Calculated properties

Pd6GeSi2 in P-62m, +0.5% uniaxial strain along [11-20]; r2SCAN; V/N 15 Å³ per atom
SiO2 in C2/c, -0.8% uniaxial strain along [001]; BKS (force field) (remark: doubtful: it relaxed to a cell whose proportions differ from the given one's by over 8%); V/N 13 Å³ per atom; vs experimental value: unstrained SiO2 (C2/c): volume 17.22 Å³/atom (diffraction)
Mo3CrN4 in C2/m, at 10 GPa; PBEsol; unit-cell edge length a 4.810 Å; length of lattice vector b 2.773 Å; cell length c 10.93 Å; volumetric mass density 9.017 g/cm³; mean nearest-neighbor separation 2.090 Å; shortest Mo–X distance (X in the first shell) 2.135 Å
In3AlP2As2 in Cm, -1% biaxial strain in the (001) plane; PBEsol; unit-cell edge length a 13.61 Å; length of lattice vector b 4.122 Å; cell length c 7.251 Å; volumetric mass density 4.827 g/cm³; mean nearest-neighbor separation 2.474 Å; shortest In–X distance (X in the first shell) 2.525 Å
VTaCSi in R3m; MACE-MPA-0 (machine-learned potential); bulk modulus B0 176 GPa
Ag3Cd in P6_3/mmc, -0.75% uniaxial strain along [0001]; PBEsol; avg. transverse strain εT 0.236 %
HfZr3O8 in Amm2, +3% biaxial strain in the (010) plane; PBEsol; longest Zr–X distance (X = first-shell neighbor) 2.098 Å; lattice strain perpendicular to the (010) planes -2.227 %
BiCl3 in P-31m; PBE+D3; V/N 32 Å³ per atom; vs experimental value: BiCl3 (Pna21): volume 27.58 Å³/atom (diffraction)
bcc Fe in Im-3m; r2SCAN; bulk modulus B0 183 GPa; vs experimental value: bulk modulus 164 GPa (alpha (bcc), powder, 298 K, X-ray diffraction in diamond anvil cell)
SnGeTi2O8 in P3; r2SCAN (remark: doubtful); me* 1.71 m0
Cu2NiSn in Pmmn, +1.5% biaxial strain in the (001) plane; PET-MAD-S 1.6 (machine-learned potential); elastic strain energy 3.582 meV/atom; average in-plane stress (σxx + σyy)/2 (tensile > 0) 2.805 GPa
HfZrBr4Cl4 in P2; SevenNet-l3i5+D3(BJ) (machine-learned potential); enthalpy of formation -1.8 eV atom⁻¹
CdF2, atomically thin sheet, +1% biaxial strain in its plane; HSE06; calculated smallest direct gap 5.884 eV
Cs3BrI2 in P4/mmm; LDA; elastic stiffness coefficient c13 10.78 GPa; elastic stiffness coefficient c33 34.86 GPa; elastic stiffness coefficient c44 10.39 GPa
Ga5PAs4 in R3m; r2SCAN+D3(BJ); hole effective mass mh* harmonically averaged over directions 0.147 m0
Co5PdNi4 in P3m1; PET-OMat-S (machine-learned potential); enthalpy of formation 0.0 eV atom⁻¹